trigonal Ge2 K2 O7 Pb2 in P3̄ by r²SCAN50 => calculated band gap 6.67 eV
TiNb2N3 in P-6m2 by BEEF-vdW => calculated band gap 0.00 eV
CaPtSi in P213, (001) surface, 6.3 Å film by r²SCAN+SOC => calculated band gap 0.00 eV
rhombohedral Ir2 Rh1 Sc4 in R3̄m, (101̄1) facet, 7.6 Å thick layer by DFT (PBEsol) => calculated band gap 0.00 eV
orthorhombic Mg1 Ni1 O3 in Pnma, (100) facet, 10.2 Å thick layer by HSE06 hybrid DFT => calculated band gap 1.19 eV
rhombohedral As3 B1 Ga4 Sb2 in R3m by HISS => calculated band gap 0.72 eV
tetragonal Co1 Ru1 Sc1 Zr1 in P4mm by HSE06 hybrid DFT => calculated band gap 0.00 eV
rhombohedral O8 Pb2 Sr1 V2 in R3̄m by DD-r²SCANH => calculated band gap 5.01 eV
rhombohedral Al1 Ga4 N2 P3 in R3m by optB88-vdW => calculated band gap 0.00 eV
rhombohedral Ag1 Pd2 Y4 in R3̄m, (101̄1) facet, 8.4 Å thick layer by HISS => calculated band gap 0.00 eV
tetragonal Ag1 Ti1 Zr1 in P4/nmm, (100) facet, 10.4 Å thick layer by HSE06 hybrid DFT => calculated band gap 0.00 eV
hexagonal Ba1 K1 Sb1 in P6₃/mmc, (112̄0) facet, 6.0 Å thick layer by MS2 => calculated band gap 0.33 eV
CaCu2Al in R-3m, (11-20) surface, 12.6 Å film by r2SCAN meta-GGA => calculated band gap 0.00 eV
trigonal AgAlSe₂ (silver aluminium selenide) in P3m1, (112̄0) facet, 5.6 Å thick layer by HSEsol (remark: doubtful: the cells may differ in a second way, such as a distortion that only some of them made, so their differences needn't come from the stated change) => calculated band gap 2.46 eV; vs observed: bulk AgAlSe2 (I-42d): band gap = 2.55 eV
SrRh2SiGe in P4/nmm by r²SCAN+SOC => calculated band gap 0.00 eV
monoclinic Al2 Ga4 S5 Se1 in Cm by r²SCAN+rVV10 => calculated band gap 1.91 eV